First-principles data

The (010) facet of Li2MnO2F in #9 (film thickness 8.7 Å) was studied in MS2 (remark: doubtful: it includes the strain energy of another functional's geometry), where its γ_surf equals 1.28 J m⁻². A two-dimensional crystal of Cd2ZnCl6 in #12 (1-layer) was studied in PBE+D3(BJ), where its energy of cleavage equals 0.19 J m⁻². Within r2SCAN+rVV10, Cs2SiCl6 in #225 is found to have an electron effective mass m* of 0.65 m0. A (10-10) film of FeSi (about 7 Å thick, with Ge for the outermost Si) was studied in DFT (LDA) (remark: doubtful), where its E_vac − EF equals 4.64 eV. Within SevenNet-0 (machine-learned potential), the As(Al)× defect (site 3 of 3) in ordered In0.4Al0.6As in #8 (30-atom cell, chemical potentials of the pure elements) is found to have a formation enthalpy of 1.56 eV. A (11-20) slab of ordered Cd0.5Hg0.5Te (~9 Å thick ({110} of the parent cubic lattice), outermost Te replaced by Se) was studied in DFT-PBEsol, where its mean nearest-neighbour (NN) spacing equals 2.665 Å, its thickness d from the bottommost to the topmost atom equals 6.926 Å and its nearest-neighbor distance between a substituted site and the rest of the film equals 2.612 Å. Within DFT-PBEsol, Si2GeN4 in Fd-3m (remark: doubtful) is found to have a formation energy from the elements of -0.82 eV per atom. Within DFT-PBEsol, the Hf(Mo) defect (site 4 of 4) in TiTa3Mo4 in #35 (6.25% Hf-doped) is found to have an electronic density of states near the Fermi level (within about 0.4 eV) of 0.919 states/eV per atom. Within r2SCAN+rVV10, a two-dimensional crystal of MoReS4 in #6 (2 monolayers) is found to have an E_vac − EF of 4.55 eV. Within DFT (LDA), Bi2O2Se in #139 is found to have an atomic volume of 18.1 Å³/atom. Experimentally, it has a volume of 18.49 Å³/atom (diffraction). Li3Ga2AlS6 in C2/m was studied in PBE+D3(BJ) (remark: doubtful), where its electron effective mass m* equals 0.50 m0. Within DFT (LDA), a sheet of GaAlO3 in R3m (1 layer) (remark: doubtful) is found to have a valence band maximum below the vacuum level of 8.73 eV.